First-principles data

[r²SCAN+U] triclinic Ag6Cu3F14 (P1): plasma frequency = 0.22 eV, Fermi velocity v_F (rms) = 0.34 ×10⁵ m/s, ρ_0λ product = 367 ×10⁻¹⁶ Ω m², minimum unscreened plasma frequency = 0.13 eV, ω_p,max = 0.28 eV, resistivity–mean free path product along the best axis = 249 ×10⁻¹⁶ Ω m²
[r2SCAN] hexagonal Nb6NiAs2 (P-62m): number of 4p electrons per arsenic atom in filled states = 3.6, mean energy of the filled arsenic 4p states measured from the Fermi level = -4.85 eV
[r2SCAN] orthorhombic Ba2OI2 (Ibam): r2SCAN band gap without spin-orbit coupling = 3.28 eV
[r2SCAN] Na2Ba6Ru2V2O17 (P63/mmc): n-type DOS effective mass = 6.5 m₀, N_C (300 K) = 4.2e+20 cm⁻³, ΔE to next CB (same spin) = 0.00 eV, hole effective mass m_h* = 13 m₀, valence-band density-of-states effective mass = 14 m₀, effective valence band density of states (300 K) = 1.4e+21 cm⁻³
[r2SCAN] orthorhombic Ni5AuAl6 (Cmmm): nearest-neighbour bond length d(Ni–Al) = 2.44 Å, nearest-neighbour bond length d(Au–Al) = 2.59 Å
[HSE06] monoclinic Li2Hg2TeO6 (C2/m): computed band-gap energy = 3.29 eV
[r2SCAN] rhombohedral CaCu4Ge2 (R-3m): volume = 16.0 Å^3/atom
[r2SCAN] tetragonal Cu3CoS4 (I-42m): CIE L* = 75, CIELAB red-green coordinate a* = 1, colour coordinate b* = 12, CIELAB chroma C* = 12
[r2SCAN] cubic NaCaIrH6 (F-43m): shear modulus μ = 32.4 GPa, modulus of elasticity = 79.0 GPa, negative ratio of transverse to axial strain = 0.22, density = 4.70 g/cm3, incompressibility K = 47.1 GPa, universal elastic anisotropy index = 0.01
[r2SCAN] hexagonal Er(OH)3 (P63/m) (remark: 4f levels left out): band gap pressure coefficient = 27.1 meV/GPa, computed derivative of the band gap with respect to ln V = -2.33 eV, computed volume deformation potential of the minimum direct band gap = -2.33 eV, incompressibility K = 86.0 GPa
[r2SCAN] BaCu2As4 (Fddd): plasma frequency = 2.13 eV, Fermi velocity v_F (rms) = 3.92 ×10⁵ m/s, ρ_0λ product = 45.4 ×10⁻¹⁶ Ω m², minimum unscreened plasma frequency = 2.06 eV, ω_p,max = 2.19 eV, resistivity–mean free path product along the best axis = 42.6 ×10⁻¹⁶ Ω m²
[r2SCAN] orthorhombic CaMg5In6 (Immm): CIE L* = 90, CIELAB red-green coordinate a* = 1, colour coordinate b* = 0.00, CIELAB chroma C* = 1
[r2SCAN] AlPu3S6 (Cmc21): number of 3p electrons per aluminum atom in filled states = 1.6, number of 6d electrons per plutonium atom in filled states = 1.9, number of 5f electrons per plutonium atom in filled states = 5.3, Pu 5f-band center vs. VBM (occupied states) = -0.79 eV, number of 3p electrons per sulfur atom in filled states = 4.6, S 3p-band center vs. VBM (occupied states) = -3.16 eV
[GW (G₀W₀@r²SCAN)] monoclinic Sr2YNbO6 (P21/c): computed minimum direct band gap = 5.44 eV, quasiparticle renormalization factor Z at the VBM = 0.76, quasiparticle weight at the conduction band minimum = 0.80, computed band-gap energy (incl. SOC) = 5.41 eV, computed E_g^dir (with SOC) = 5.43 eV [experiment: band gap 3.9 eV (powder, diffuse reflectance)]
[r²SCAN+U] monoclinic V4O9 (C2/m): C11 = 113 GPa, C12 = 68.3 GPa, C13 = 15.1 GPa, C22 = 182 GPa, C23 = 33.5 GPa, C33 = 59.2 GPa
[r2SCAN] tetragonal Y2Ru5GeSi2 (P4/mbm): E_form = -0.67 eV/atom